Calculated properties

| Formula | Space group | Case | Functional | Remark | Result | expt. |
|---|---|---|---|---|---|---|
| triclinic ordered MgAs0.5P3.5 | P1, no. 1 | - | PET-MAD-S 1.6 (machine-learned potential) | without LO-TO splitting | maximum zone-center phonon frequency (no LO-TO splitting) 456 cm-1 | - |
| orthorhombic Sc2Se2Te | Immm, no. 71 | - | DFT (PBEsol) | - | reciprocal of the direction-averaged inverse hole effective mass 0.212 m₀; G_Hill 30.00 GPa; modulus of elasticity (Hill average) 73.73 GPa; isotropic Poisson ratio (VRH) 0.229; isotropic aggregate VP 4.202 km s⁻¹ | - |
| monoclinic Ca5SrO6 | C2/m, no. 12 | - | MACE-MPA-0+D3(BJ) (machine-learned potential) | - | atomic volume 14.3 Å³ per atom | - |
| monoclinic Cs5HBr4 | C2/m, no. 12 | - | r2SCAN meta-GGA | - | highest zone-center phonon frequency of the computed cell 448.9 cm-1 | - |
| monoclinic Sc4GeSe2Te | P2/m, no. 10 | - | DFT (PBEsol) | - | atomic volume 21.1 Å³ per atom | - |
| CrB-type vanadium monoboride | - | +2.4% isotropic strain within the (100) plane | PET-OMAD-S (machine-learned potential) | - | atomic volume 9.2 Å³ per atom | unstrained VB (Cmcm): volume = 9.43 Å³/atom (diffraction) |
| orthorhombic SnNb2Zr2Ge | Cmcm, no. 63 | - | r2SCAN+SOC | doubtful: the cell and its end members may not have kept one structure | formation energy referenced to the I4/mmm phases of ZrNbSn and ZrNbGe 35.50 meV atom⁻¹ | - |
| hexagonal Zn2PtSi | P6_3/mmc, no. 194 | - | DFT (PBEsol) | - | atomic volume 14.9 Å³ per atom | - |
| tetragonal LaCaS2 | P4/mmm, no. 123 | - | TM | - | atomic volume 24.1 Å³ per atom | - |
| K3In2I5 | C2/m | on the lattice of Tl3In2I5 | DFT (PBEsol) | - | lowest Γ-point phonon frequency excluding acoustic modes (imaginary reported as negative) 32.27 cm-1 | - |
| ZrV2C2 | R-3m | - | HSE06 hybrid DFT | without LO-TO splitting | maximum zone-center phonon frequency (no LO-TO splitting) 643 cm-1 | - |
| monoclinic ZnPt5 | C2/m, no. 12 | - | DFT (PBEsol) | - | Debye temperature from elastic wave velocities 278.2 K | - |